DFT results

* trigonal TaGa$_3$Ca$_3$Si$_2$O$_{14}$ (P321, #150): HSE06, corrected for spin-orbit coupling calculated minimum direct band gap 5.97 eV
* rhombohedral BeLi$_2$F$_4$ (R$\bar{3}$, #148): PBE0 calculated minimum direct band gap 10.77 eV
* monoclinic Mo$_3$K$_2$O$_{10}$ (C2/c, #15): r2SCANh calculated minimum direct band gap 4.66 eV
* monteponite (CdO): HSE06+D3 calculated minimum direct band gap 2.47 eV [measured: smallest direct gap 2.28 eV (100 K, thermoreflectance)]
* fluorite CeO$_2$: revPBE+D3 calculated minimum direct band gap 2.03 eV [measured: smallest direct gap 3.37 eV (fluorite, powder, diffuse reflectance)]
* β-PbO$_2$ (P4$_2$/mnm, #136): B3LYP calculated minimum direct band gap 0.31 eV
* cubic SrF$_2$: r2SCAN0 calculated minimum direct band gap 10.32 eV
* cubic Bi$_{12}$SiO$_{20}$ (I23, #197), geometry: r2SCAN: HSE06 with spin-orbit coupling calculated minimum direct band gap 3.50 eV
* monoclinic ZnAs$_2$ (P2$_1$/c, #14): optB88-vdW calculated minimum direct band gap 0.20 eV [measured: band gap 0.9 eV (298 K)]
* monoclinic B$_4$C (Cm, #8), geometry: r2SCAN: evGW0 calculated minimum direct band gap 4.47 eV [measured: B4C (icosahedral, R-3m): band gap 2.0 eV]
* defect chalcopyrite In$_2$CdTe$_4$, at the r2SCAN+rVV10 geometry: QSGW with the vertex calculated minimum direct band gap 1.94 eV [measured: smallest direct gap 1.25 eV (293 K, unpolarized, optical absorption)]
* orthorhombic GaGd$_4$SbS$_9$ (Aea2, #41): HSEsol calculated minimum direct band gap 3.07 eV [measured: band gap 2.41 eV (orthorhombic)]
* orthorhombic CuLa$_3$O$_2$S$_3$ (Pnma, #62), geometry: r2SCAN: r2SCANh calculated minimum direct band gap 1.81 eV
* cubic TaKO$_3$ (Pm$\bar{3}$m, #221), geometry: r2SCAN: PBEsol-1/2 calculated minimum direct band gap 4.84 eV [measured: smallest direct gap 4.35 eV (single crystal, spectroscopic ellipsometry)]
* rock-salt CaTe (Fm$\bar{3}$m, #225), at the r2SCAN+rVV10 geometry: G0W0@r2SCAN calculated minimum direct band gap 4.45 eV
* LuN (Fm-3m), on the r2SCAN structure: HLE17 calculated minimum direct band gap 1.97 eV [measured: smallest direct gap 1.55 eV (optical absorption edge)]
* orthorhombic InBiBa$_2$Se$_5$ (Cmc2$_1$, #36), at the r2SCAN+rVV10 geometry: evGW0 calculated minimum direct band gap 2.48 eV
* LaCuOSe (P4/nmm): HSE06 calculated minimum direct band gap 2.69 eV [measured: band gap 2.8 eV (direct)]
* CaGeO$_3$ perovskite (Pnma, #62): r2SCAN+D4 calculated minimum direct band gap 3.04 eV
* orthorhombic ZnGeN2 (Pna21): HSE06 calculated minimum direct band gap 3.28 eV [measured: band gap 3.4 eV (vapor-liquid-solid grown, photoluminescence)]
* spinel Fe$_2$MnO$_4$, using the r2SCAN+U-optimized structure: B3LYP calculated minimum direct band gap 1.59 eV
* cubic BiAgCs$_2$Br$_6$: r2SCANh calculated minimum direct band gap 3.29 eV [measured: BiAgCs2Br6 (Fm-3m): smallest direct gap 2.5 eV (film, optical absorption)]
* orthorhombic ZrCuRbSe$_3$ (Cmcm, #63), at the r2SCAN+rVV10 geometry: HSE06 calculated minimum direct band gap 1.00 eV [measured: band gap 0.95 eV (diffuse reflectance)]
* Heusler SnHfRu$_2$ (Fm$\bar{3}$m, #225): PBE0 calculated minimum direct band gap 0.94 eV